Simulation summary

compound  space group  theory  mean atomic volume [Å^3/atom]  measured
ordered Ni3Ge0.5Si0.5  P4/mmm, No. 123  r2SCAN+rVV10  10.6  -
Ta8N9  P63/mcm, No. 193  r2SCAN meta-GGA  10.9  -
SrTh13RuS13  Cmcm, No. 63  r2SCAN+rVV10  23.4  -
KTl3Zn2B4O10  P-1, No. 2  r2SCAN meta-GGA  15.3  -
Ba8RuTa15O48  P312, No. 149  PBE0  15.6  -
B2 LaMg  Pm-3m  r2SCAN meta-GGA  31.4  volume = 31.17 Å³/atom (diffraction)
MgP2  Pna21, No. 33  r2SCAN meta-GGA  23.1  -
Cu16Cd8RuSi7Te8S24  Cm, No. 8  r2SCANh  21.1  -
KBa7Sr7Cm(O2)16  P1, No. 1  r2SCAN meta-GGA  15.6  -
CaCoPt4AuSn  Pmmn, No. 59  r2SCAN meta-GGA  16.8  -
La3Th2Ti2N8  I4/mmm, No. 139  r2SCAN meta-GGA  15.5  -
Ir4Ga  I4/mmm, No. 139  DFT (PBEsol)  14.0  -
HfMnB4  Cmmm, No. 65  r2SCAN meta-GGA  8.8  -
CuGaSi2O6  C2/c, No. 15  r2SCAN meta-GGA  13.5  -
Nb12NiSi5  I422, No. 97  r2SCAN meta-GGA  16.2  -
BiScO4  P4/nbm, No. 125  HSE06+D3  11.3  -
Ca3Y2S6  C2/m, No. 12  r2SCAN meta-GGA  24.4  -
PdTi2O6  P42/mnm  r2SCAN+U  10.6  -
ScHf8TiN12  Cm, No. 8  r2SCAN meta-GGA  11.7  -
Ag3SF  P1, No. 1  r2SCAN+rVV10  16.5  -
HfPt5Si  P4/mmm, No. 123  r2SCAN meta-GGA  15.8  -
Ca3GeSe2S2  Cm  r2SCAN+rVV10  24.3  -
Mo  Im-3m  r2SCAN meta-GGA  15.6  volume = 15.57 Å³/atom (diffraction)
Bi2ZnO6  P42/mnm, No. 136  r2SCAN meta-GGA  12.8  -